Calculated properties

With DFT-LDA, we obtain for TaWMo2C4 (tantalum tungsten molybdenum carbide) (P3m1, trigonal) a computed VBM–CBM gap of 0.0 eV.

Calculations on AgHgF3 (silver mercury fluoride) (Pm-3m, cubic) with r²SCAN+SOC yield a DOS near E_F (about ±0.2 eV) of 0.142 states/eV per atom.

Calculations on hcp aluminum (P6_3/mmc, hexagonal) (+0.8% [0001] uniaxial strain) with EAM (force field) yield a volume of 17 A^3/atom. Experiment gives unstrained Al (Fm-3m) a volume of 16.60 Å³/atom (diffraction).

With GGA-PBEsol, we obtain for IrNi4CuAl4 intermetallic (Cm, monoclinic) an enthalpy of formation of -0.6 eV/atom.

Calculations on C2H9N11O8 (C2/c, monoclinic) (under 2 GPa) with HSE06+D3(BJ) yield a CBM effective mass of 4.61 m_0.

With r²SCAN, we obtain for IrRhZnAl intermetallic (P4_2/mmc, tetragonal) (remark: doubtful) a DOS near E_F (about ±0.4 eV) of 0.295 states/eV per atom.

With HSE, we obtain for NbRu4Al3 intermetallic (Cmmm, orthorhombic) a volume of 14 A^3/atom.

With rev-vdW-DF2, we obtain for titanium diselenide (R3m, rhombohedral) (under 0.5 GPa) a DOS near E_F (about ±0.2 eV) of 0.635 states/eV per atom and a mean Fermi velocity ⟨v_F⟩ of 1.785 10⁵ m/s.

With HSE06+D3, we obtain for Ga2SeS (P2/m) an a-axis lattice constant of 6.368 Å, a length of lattice vector b of 3.682 Å, a c-axis length of 8.293 Å, a calculated density of 4.413 g cm⁻³ and a mean nearest-neighbour distance of 2.364 Å.

With rVV10, we obtain for phenanthrene (C14H10) (under 4 GPa) (remark: doubtful: the cell isn't fully relaxed) a volume of 8 A^3/atom. Experimentally, C14H10 (P21) at ambient pressure has a volume of 10.09 Å³/atom (diffraction).

With PET-OMat-S (machine-learned potential), we obtain for CaSbNO2 (I4/mcm, tetragonal) (remark: without LO-TO splitting) a top zone-centre optical mode of 821 cm^-1.

With PET-OMat-S (machine-learned potential), we obtain for Fe7Pt2Ni5 intermetallic (P4/mmm, tetragonal) a lowest optical phonon frequency at Γ (imaginary shown as negative) of 38.45 cm^-1.